{"formula": "O6Pb2SbY", "sg": "C2/m", "xc": "r²SCAN", "volume [Å³ per atom]": 14.3, "measured": "O6Pb2SbY (C2/c): volume 14.33 Å³/atom (300 K, diffraction)"}
{"formula": "Mn2NiSi", "sg": "P4/mmm", "xc": "PBEsol", "remark": "without LO-TO splitting", "highest zone-center phonon [cm⁻¹]": 374}
{"formula": "Ag4SbSn", "sg": "P4/mmm", "xc": "PET-MAD-S 1.6 (machine-learned potential)", "volume [Å³ per atom]": 20.3}
{"formula": "ordered Cd0.8Mg0.2Te", "sg": "R-3m", "xc": "PET-OMAD-S (machine-learned potential)", "formation energy [eV per atom]": -0.37}
{"formula": "Al7BZr4", "sg": "P-6m2", "xc": "r²SCAN+D3(BJ)-ATM", "density of states within about 0.4 eV of the Fermi level [states/eV per atom]": 0.324}
{"formula": "Ba3GeO", "sg": "Imma", "xc": "HISS+SOC", "electron effective mass [electron masses]": 0.17}
{"formula": "ordered NaSn0.5Ge0.5Br3", "sg": "R3", "xc": "PBEsol", "volume [Å³ per atom]": 30.7}
{"formula": "Ca2I6Mn", "sg": "P-31m", "xc": "HLE17", "largest spin moment on one atom [μB]": 4.563}
{"formula": "Cs2H4Pd", "sg": "P4_2/mnm", "xc": "optB86b-vdW", "volume [Å³ per atom]": 23.5}
{"formula": "BC3Nb3Ta", "sg": "Cm", "xc": "r²SCAN", "remark": "doubtful: the cell and its end members may not have kept one structure", "energy of mixing from TaNb3B4 and TaNb3C4 in the Cm structure [meV/atom]": 514.9}
{"formula": "In4Sc3Si2", "sg": "P-62m", "xc": "vdW-DF-cx", "density of states within about 0.2 eV of the Fermi level [states/eV per atom]": 0.546}
{"formula": "Heusler HfPd2Sn", "sg": "Fm-3m", "xc": "r²SCAN-L", "volume [Å³ per atom]": 17.8}
{"formula": "K2BaMoWO8", "sg": "R3m", "xc": "r²SCAN", "remark": "doubtful", "hole mass (harmonic mean over directions) [m_e]": 4.176}
{"formula": "Ba2SSe", "sg": "P4/mmm", "xc": "PBEsol", "static dielectric constant": 15.1}
{"formula": "SnPtTe4", "sg": "Imma", "xc": "r²SCAN", "volume [Å³ per atom]": 31.9}
{"formula": "IrNiTaZn", "sg": "I-4m2", "xc": "LDA", "density of states within about 0.2 eV of the Fermi level [states/eV per atom]": 0.464, "mean Fermi velocity [10⁵ m/s]": 1.934}